{"compound": "MnP-type iridium monosilicide", "method": "r²SCAN-L", "volume [Å³ per atom]": 14.4, "expt.": "volume 13.99 Å³/atom (diffraction)"}
{"compound": "AsS4Tl3", "space_group": "Pnma", "method": "DFT (PBEsol)", "volume [Å³ per atom]": 26.6, "expt.": "volume 27.39 Å³/atom (diffraction)"}
{"compound": "sphalerite (zinc sulphide)", "method": "AM05", "volume [Å³ per atom]": 19.4, "expt.": "volume 19.09 Å³/atom (diffraction)"}
{"compound": "AgAsSe2", "space_group": "R-3m", "method": "r²SCAN-L", "volume [Å³ per atom]": 21.8, "expt.": "volume 22.54 Å³/atom (diffraction)"}
{"compound": "zircon-type BVO", "method": "DFT-LDA", "volume [Å³ per atom]": 13.8, "expt.": "volume 14.63 Å³/atom (diffraction)"}
{"compound": "Ba3Ho2P4S16", "space_group": "Pbcn", "method": "DFT (PBEsol)", "volume [Å³ per atom]": 24.0, "expt.": "volume 24.58 Å³/atom (293 K, diffraction)"}
{"compound": "cubic La2O3", "space_group": "Ia-3", "method": "PET-MAD (a learned potential that was trained on r²SCAN), at its own relaxed structure and not DFT's", "volume [Å³ per atom]": 18.2, "expt.": "volume 18.62 Å³/atom (diffraction)"}
{"compound": "CuH", "space_group": "P63mc", "method": "r²SCAN+D3", "volume [Å³ per atom]": 7.7, "expt.": "volume 8.36 Å³/atom (diffraction)"}
{"compound": "ZrTe3O8", "space_group": "Ia-3", "method": "r²SCAN+rVV10", "volume [Å³ per atom]": 14.8, "expt.": "volume 15.06 Å³/atom (293 K, diffraction)"}
{"compound": "inverse spinel magnesium ferrite", "space_group": "Imma", "method": "optB88-vdW", "volume [Å³ per atom]": 10.4, "expt.": "MgFe2O4 (P4122): volume 9.98 Å³/atom (diffraction)"}
{"compound": "PrPt", "space_group": "Pnma", "method": "PBE0", "volume [Å³ per atom]": 24.7}
{"compound": "Rb4Ge(P2S6)2", "space_group": "C2/c", "method": "BEEF-vdW", "volume [Å³ per atom]": 30.2, "expt.": "volume 27.35 Å³/atom (293 K, diffraction)"}
{"compound": "MnNi", "space_group": "P4/mmm", "method": "DFT (PBEsol)", "volume [Å³ per atom]": 11.1, "expt.": "volume 11.89 Å³/atom (diffraction)"}
{"compound": "jamesonite (FePb4S14Sb6)", "method": "revPBE", "remark": "it relaxed far from the starting structure", "volume [Å³ per atom]": 28.2, "expt.": "volume 24.14 Å³/atom (diffraction)"}
{"compound": "copper thiophosphate", "space_group": "Pmn2_1", "method": "vdW-DF3-opt2", "volume [Å³ per atom]": 17.3, "expt.": "volume 17.52 Å³/atom (diffraction)"}
{"compound": "P2Se5", "space_group": "P21/c", "method": "hybrid DFT (HSE06)", "volume [Å³ per atom]": 33.0, "expt.": "volume 26.97 Å³/atom (295 K, diffraction)"}